Calculated properties

crystal & space group & case & method & remark & result & experiment \\
\hline
FeCo2 & - & (0001) film, about 12 Å thick ({111} on the underlying cubic axes) & rSCAN & - & theoretical band gap 0.00 eV & - \\
SnPt3S2Se6 & - & sheet & GGA-PBEsol & - & energy of mixing from Pt2SSe3 and Sn2SSe3 as such sheets -8.215 meV/atom & - \\
Sn2S2SeTe & P3m1 & - & PBEsol+D3(BJ) & - & density of states within about 0.4 eV of the Fermi level 0.251 states/eV per atom & - \\
ordered WGe0.5Si1.5(010) & Amm2 & 9.2 Å film & MS2 & - & work function 4.43 eV & - \\
fluorite-type CoSi2 & Fm-3m & (111) surface, 9.2 Å film & GGA-PBE & - & density of states within about 0.2 eV of the Fermi level 0.649 states/eV per atom & - \\
ScBC & - & (11-20) film, about 7 Å thick, with Hf for the outermost Sc & GGA-PBEsol & - & work function 4.00 eV & - \\
LuScSiGeO7 & P1 & - & MACE-MPA-0 (machine-learned potential) & - & shear modulus (Hill average) 59.65 GPa; Young's modulus (Hill average) 157.4 GPa; highest zone-centre vibration of the computed cell 979.9 cm⁻¹; energy of mixing from LuScSi2O7 and LuScGe2O7 in the C2 structure 4.659 meV/atom; Poisson's ratio (Hill average) 0.320; longitudinal speed of sound in a polycrystal 6.624 km/s & - \\
Y4SeSTe4 & Imm2 & O_i^{0}, 30-atom cell & r²SCAN & - & largest shift of a host atom 1.996 Å & - \\
LiBi & P4/mmm & - & PET-OMat-S (machine-learned potential) & - & elastic constant C44 4.89 GPa; Poisson's ratio (Hill average) 0.392; longitudinal speed of sound in a polycrystal 2.469 km/s; transverse speed of sound in a polycrystal 1.040 km/s; elastic Debye temperature 121.0 K & Debye temperature = 133 K (calorimetric, T^3 term of low-temperature heat capacity in 1 kOe) \\
alpha-WO3 & P4/nmm & - & GW (G0W0@PBE) & - & theoretical band gap 1.08 eV & WO3 (P21/c): band gap = 2.8 eV (approximate) \\
Nb3WSi8 & Immm & V_Si^{0} (site 1 of 3), 36-atom cell, from the pure elements & GGA-PBE & - & formation energy 3.01 eV & - \\
CrOBr & Pmmn & - & rev-vdW-DF2 & - & volume 17.4 Å³/atom & volume = 17.40 Å³/atom (diffraction) \\
Pt10Tl2AsP & Pmmm & - & GGA-PBE & doubtful: it includes the strain energy of another functional's geometry & formation energy -0.11 eV/atom & - \\
WP & P63mc & - & MACE-MPA-0 (machine-learned potential) & - & formation energy 0.04 eV/atom & - \\
Al2CS & P3m1 & Sn substituting for Al (4-fold site), 1 in 18 & DFT-LDA & doubtful: it includes the strain energy of another functional's geometry & substitution energy 3.73 eV & - \\
TiHfGe2Si2 & F222 & - & GGA-PBE & - & density of states within about 0.4 eV of the Fermi level 0.355 states/eV per atom & - \\
Ir & - & (111) film, about 11 Å thick & vdW-DF & - & density of states within about 0.2 eV of the Fermi level 1.208 states/eV per atom & - \\
Mn3Pt(0001) & P63/mmc & 4.0 Å film & r²SCAN & doubtful & density of states at the Fermi level 1.312 states/eV per atom & - \\
NaZnSb & - & (100) film, about 11 Å thick, with K for the outermost Na & HSE & - & ionization energy 3.08 eV & - \\
Hf3Zr3N4O6 & Cm & - & DFT-LDA & doubtful: it includes the strain energy of another functional's geometry & formation energy -3.23 eV/atom & - \\
PbSnS2 & Amm2 & - & GLLB-SC & doubtful & theoretical smallest direct gap 1.979 eV & - \\
delafossite PrCuO2(11-20) & - & 3.7 Å film & GGA-PBE & - & mean distance to the nearest neighbour 1.905 Å; distance between the film's outermost nuclei 1.720 Å; shortest distance between two atoms 1.802 Å & - \\
ordered Mo0.5W0.5Se2 & P-6m2 & V_Se^{0} (next to 3 Mo), 24-atom cell & HSEsol & - & theoretical widest gap near the Fermi level 0.646 eV; theoretical gap between filled and empty levels 0.646 eV & Mo0.5W0.5Se2 (monolayer, P63/mmc): optical gap = 1.63 eV (monolayer, 12 K, photoluminescence) \\
ordered Sn0.25Ge0.75 & P3m1 & - & r²SCAN & - & volume 25.8 Å³/atom & - \\
GaS & R-3m & sheet, 2 layers & DFT-LDA & - & ionization energy 6.11 eV & GaS (P63/mmc): ionisation energy = 6.5 eV (ultraviolet photoemission in ultrahigh vacuum) \\
HfRu & - & (110) film, about 9 Å thick, with Zr for the outermost Hf & PBE+SOC & - & work function 3.77 eV & - \\
In4AlSb5 & Cm & neutral In vacancy (site 1 of 4), 30-atom cell & HSE & doubtful: the step to a band edge, which was taken from another method's bands, may not hold here & theoretical gap between filled and empty levels 0.000 eV & - \\
Hf2Zr2C3N & R-3m & C_i^{0}, 32-atom cell, from the pure elements & GGA-PBEsol & - & formation energy 4.44 eV & - \\
H4MnO2Cl2 & C2/m & - & GGA-PBE & - & theoretical band gap 1.93 eV & - \\
LiAlS2(11-20) & R3m & 9.4 Å film & GGA-PBEsol & - & mean distance to the nearest neighbour 2.228 Å; distance between the film's outermost nuclei 8.479 Å; shortest distance between two atoms 2.108 Å & - \\
ordered ZnS0.8Te0.2 & I-4m2 & - & GGA-PBEsol & - & formation energy -0.70 eV/atom & - \\
ordered Hf0.5Zr0.5O2(010) & Pmmn & 3.6 Å film & GGA-PBEsol & - & ionization energy 6.14 eV & - \\